Calculated properties

1. L12 TiPt3 in Pm-3m: WC K0 265 GPa
2. Mn2Al2PbSn in P4mm: PW91 electronic density of states near the Fermi level (within about 0.2 eV) 0.611 states/eV per atom, spin polarisation in the vicinity of the Fermi level -61.66 %, maximum local spin moment 1.709 Bohr magnetons
3. Pb₂ZrTiO₆ (PZT 50/50) in P4mm, +1% biaxial strain in the (001) plane, other dimensions held: LDA mean distance to the closest neighbouring atom 2.065 Å, shortest center-to-vertex distance in the Zr coordination polyhedron 1.974 Å, distance from zirconium to the furthest atom in its first coordination sphere 2.051 Å
4. MgCa₃LiB₃N₆ in R3̄m, +3.6% biaxial strain in the (0001) plane, other dimensions held: SevenNet-l3i5+D3(BJ) (machine-learned potential) elastic strain energy 18.77 meV per atom, mean biaxial stress (tension positive) 6.468 GPa
5. Al₃PAs₂ in Imm2: BLYP directionally averaged hole effective mass (harmonic mean) 0.261 m0
6. barium titanium tin oxide (Ba₂TiSnO₆) in P4/mmm, +1.6% biaxial strain in the (100) plane: PET-OMat-S (machine-learned potential) elastic strain energy 6.039 meV per atom, mean biaxial stress (tension positive) 4.228 GPa
7. Ga₅P₃As₂ in R3m: PET-OMat-S (machine-learned potential) formation energy per atom -0.4 eV per atom
8. SnCs₄GeBr₁₂ in R3̄m, +3.38% shear strain between [1-100] and [0001]: SevenNet-0 (machine-learned potential) elastic strain energy 0.304 meV per atom, shear stress 0.074 GPa
9. Sb₂Se₃ (antimony selenide) in Pnma, +1% biaxial strain in the (100) plane: PBE+D3(BJ) average volume per atom 27 Å^3/atom; vs expt.: unstrained Sb2Se3 (Pnma): volume 26.92 Å³/atom (diffraction)
10. gallium aluminum arsenide (Ga₃AlAs₄) in Amm2, at 8 GPa: LDA average volume per atom 20 Å^3/atom
11. Bi₄Ni₃O₆F₆ in I4̄3m: PBE+U magnetic moment 0.1 μ_B/atom
12. HfO₂ (hafnium oxide) in Pca2₁, +2.4% biaxial strain in the (010) plane, other dimensions held: PBEsol computed bandgap 4.3 eV; vs expt.: unstrained HfO2 (amorphous): band gap 5.7 eV (electron energy loss spectroscopy)